Q: What does r2SCAN+U give for double perovskite La2CoTiO6?
A: The average volume per atom is 12 Å³/atom.

Q: What does GGA-PBE give for Li3(SO4)Br (R3m)?
A: The average volume per atom is 14 Å³/atom.

In the lab, SrLaFeO4 (K2NiF4 type, I4/mmm) shows a Néel temperature of 380 K.
Task: estimate the r2SCAN linear response, Monte Carlo result for SrLaFeO4 (I4mm).
Answer: antiferromagnetic ordering temperature T_N from linear-response exchange parameters 379 K

Q: What does r2SCAN+U give for K4AlCr2F12 (P42/mmc)?
A: The current spin polarization P (maximized over direction) is 0.0 %, the maximum altermagnetic spin splitting is 0.00 eV, the average AM spin splitting is 0.000 eV and the altermagnetic (AM) stabilisation energy ΔE = min(E_non-AM) − min(EAM) is -0.5 meV per magnetic atom.

Q: What does r2SCANh give for vanadium monoxide (P63/mmc)?
A: The magnetic moment is 0.0 μB/atom.

Experiment gives VO2 (P21/c) a volume of 9.79 Å³/atom (diffraction).
Task: estimate the r2SCAN+U result for vanadium dioxide (P-62c).
Answer: average volume per atom 19 Å³/atom

Task: estimate the r²SCAN result for LiAuS (Fddd).
Answer: ρ_calc 6.85 g/cm^3, decomposition energy (negative if stable) -6 meV per atom and energy of cohesion 3.48 eV per atom

Q: What does the free ion's multiplets give for CeNi2GeP (I4mm)?
A: The effective magnetic moment of the free f ion at room temperature is 2.6 Bohr magnetons.

Task: estimate the r²SCAN result for Yb2O2(CN2) (P-3m1) (remark: the magnetic order is undecided).
Answer: magnetic moment 0.3 μB/atom

When Zr5Si3 (P63/mcm) is measured, the formation enthalpy is -576.1 kJ/mol (hexagonal).
Q: What does r²SCAN give for Mn5Si3-type Zr5Si3 (P63/mcm)?
A: The ΔEf is -0.9 eV per atom.

Q: What does r2SCAN+rVV10 give for MnGeTe2 (P4/nmm)?
A: The largest site-resolved magnetic moment is 4.13 Bohr magnetons, the magnetisation μ0M is 0.00 T and the min(E_non-FM) − EFM is -417 meV per magnetic atom.

Task: estimate the r²SCAN result for MgIr5B4 (Cmmm).
Answer: ρ_calc 13.38 g/cm^3, energy of cohesion 6.44 eV per atom and electronic density of states at the Fermi level N(EF) 0.15 per eV per atom

Q: What does r²SCAN give for CsCoH8 (I-4m2)?
A: The ρ_calc is 2.58 g/cm^3, the decomposition energy (negative if stable) is 42 meV per atom and the energy of cohesion is 2.46 eV per atom.

Q: What does r2SCAN+rVV10 give for Cs3Mg2ZnBi3 (Cmme)?
A: The bulk modulus K is 20 GPa.

Task: estimate the r2SCAN+U result for Cs2FeO(PO4) (Cc).
Answer: ρ_calc 3.97 g/cm^3 and decomposition energy (negative if stable) 4 meV per atom

Task: estimate the HSEsol result for BaCu2TiSe4 (Pbcm).
Answer: magnetic moment 0.0 μB/atom

Q: What does r²SCAN give for Tl2GeO3 (Pnma)?
A: The ΔEf is -1.3 eV per atom.

Task: estimate the r2SCAN+U result for Zn3Al2CrO8 (C2/m).
Answer: ΔEf -2.4 eV per atom

Task: estimate the GGA-PBE result for aluminum antimonate (P-421m).
Answer: calculated energy band gap 1.4 eV

Q: What does r2SCAN+rVV10 give for Li2PtAl (F-43m)?
A: The ρ_calc is 7.27 g/cm^3, the decomposition energy (negative if stable) is -19 meV per atom, the energy of cohesion is 3.97 eV per atom and the electronic density of states at the Fermi level N(EF) is 0.33 per eV per atom.

Q: What does GGA-PBE give for Ca2CuZn2P3 (P63/mmc)?
A: The magnetic moment is 0.0 μB/atom.

Task: estimate the r²SCAN result for Zr2AsTe (P63/mmc).
Answer: magnetic moment 0.0 μB/atom

Task: estimate the r2SCAN+U result for Na3CuFe2O6 (C2/m).
Answer: calculated energy band gap 1.0 eV

Q: What does r²SCAN give for BaPd4As4 (I422)?
A: The ρ_calc is 7.65 g/cm^3, the decomposition energy (negative if stable) is 155 meV per atom, the energy of cohesion is 3.83 eV per atom and the electronic density of states at the Fermi level N(EF) is 0.60 per eV per atom.

Task: estimate the r²SCAN result for Y2ThS4 (Cmmm).
Answer: modulus of rigidity (G) 38 GPa and Young modulus 96 GPa

Task: estimate the r²SCAN result for Re3BC (Cmcm).
Answer: calculated energy band gap 0.0 eV

Q: What does r²SCAN give for Sm3BiN (Pm-3m) (remark: 4f moments left out)?
A: The magnetic moment is 0.0 μB/atom.

Q: What does r2SCAN+rVV10 give for anti-K2NiF4-type Ba4Bi2O?
A: The average volume per atom is 37 Å³/atom.

Q: What does GGA-PBE give for rubidium hexafluoronickelate(IV) (Fm-3m)?
A: The magnetic moment is 0.0 μB/atom.

Task: estimate the r²SCAN result for K4Au5Sn (C2/m) (no spin).
Answer: ρ_calc 7.24 g/cm^3, energy of cohesion 2.72 eV per atom and electronic density of states at the Fermi level N(EF) 0.28 per eV per atom

Q: What does r²SCAN give for FeCo5Pt2 (P4/mmm)?
A: The ΔEf is -0.1 eV per atom.

Task: estimate the r²SCAN result for BaV2H6 (Fd-3m).
Answer: largest site-resolved magnetic moment 1.62 Bohr magnetons, magnetisation μ0M 0.00 T and min(E_non-FM) − EFM -318.1 meV per magnetic atom